zincblende hafnium carbide (F-43m); PBEsol; lattice constant a: 4.994 Å
trigonal WSSe (P-3m1), 2D sheet, 1-layer slab; LDA; cleavage energy: 0.21 J/m2
trigonal CdHgZnS3 (P3m1), Cd-site Ag (site 2 of 2), doped with 16.7% silver; PBEsol; calculated widest gap near the Fermi level: 0.317 eV; calculated gap between filled and empty levels: 0.000 eV
HfGeO4 (Cmmm); MACE-MPA-0+D3(BJ) (machine-learned potential) (remark: without LO-TO splitting); highest zone-center phonon frequency: 781 cm-1
NbAs (I41md), Mo substituting for Nb, 25% Mo; PBEsol; lattice constant a: 3.426 Å; lattice constant c: 11.43 Å; mean distance from the doped site to its 6 nearest neighbours: 2.582 Å; change in volume per atom: -2.111 %
C54-titanium disilicide; PBEsol; lattice constant a: 4.758 Å; lattice constant b: 8.178 Å; lattice constant c: 8.506 Å; density: 4.176 g/cm³; mean distance to the nearest neighbour: 2.524 Å; shortest distance between two atoms: 2.517 Å; vs experimental value: a = 4.8, b = 8.27, c = 8.55 Å (quoted from Rosenkranz and Frommeyer, on the paper's own axes), density 4.04 g/cm³ (C54)
brookite titanium dioxide, (010) surface plane, 13.8 Å thick film; MACE-MPA-0 (machine-learned potential); surface energy: 0.76 J/m2; vs experimental value: TiO2 (brookite, Pbca): mean surface energy 1 J/m² (calorimetry)
AgCuSn (I4/mmm); PBEsol; density of states within about 0.2 eV of the Fermi level: 0.312 states/eV per atom